First-principles data

We ran HISS on Nb5Fe (P4/mmm) (+0.8% biaxial strain in the (001) plane) and found that its magnetic moment per atom is 0.0 μB per atom. We ran DD-r²SCANH on Cs2MoOF5 (I4mm) and found that its magnetic moment per atom is 0.1 μB per atom. We ran HISS on CrWF6 (R-3) and found that its magnetic moment per atom is 0.0 μB per atom. We ran DFT-PBEsol on TiMnAlGa (I4/mmm) and found that its magnetic moment per atom is 0.6 μB per atom. We ran DFT-PBEsol on Cs2PuBrCl5 (Cm) and found that its magnetic moment per atom is 0.4 μB per atom. We ran DFT-PBEsol on MnIr7 (Fm-3m) (remark: not the ground state) and found that its magnetic moment per atom is 0.3 μB per atom. When Cu3Co (R-3m) is calculated with vdW-DF-C09, the magnetic moment per atom is 0.3 μB per atom. We ran DFT-HSE06 on FeCd2Ag (P4/mmm) (+2% equibiaxial strain in (001)) and found that its magnetic moment per atom is 0.8 μB per atom. We ran DFT-HSE06 on IrNiCu (P3m1) and found that its magnetic moment per atom is 0.5 μB per atom. When Fe3Co4Ge (P4/mmm) (8 GPa) is calculated with PBEsol+SOC, the magnetic moment per atom is 1.8 μB per atom. We ran DFT-PBEsol on FeNi3 (I4/mmm) (lattice fixed to that of FePd3) and found that its magnetic moment per atom is 1.3 μB per atom. Measurements on unstrained FeNi3 (Cu3Au type, Pm-3m) find a saturation moment per atom of 1.2 μB (0 K, ordered state). When quaternary Heusler MnCoNiSn (F-43m) is calculated with HISS, the magnetic moment per atom is 1.5 μB per atom. When it is measured, the saturation moment per atom is 1.2 μB (5 K, magnetisation isotherm to 50 kOe).